Calculated properties

PBEsol gives Mg2CuAs2 (space group P3m1) a volume of 18.9 Å³/atom.
PBE predicts that Al3Cr2O10H5 (space group Cm, monoclinic) has a volume of 8.4 Å³/atom.
As measured, MgAu2F8 (P21/c) has a volume of 14.02 Å³/atom (diffraction). r²SCAN predicts that MgAu2F8 (space group P-1) has a volume of 15.3 Å³/atom.
r2SCAN+U+rVV10 gives SnMn2Br6 (space group Pnnm, orthorhombic) a volume of 28.9 Å³/atom.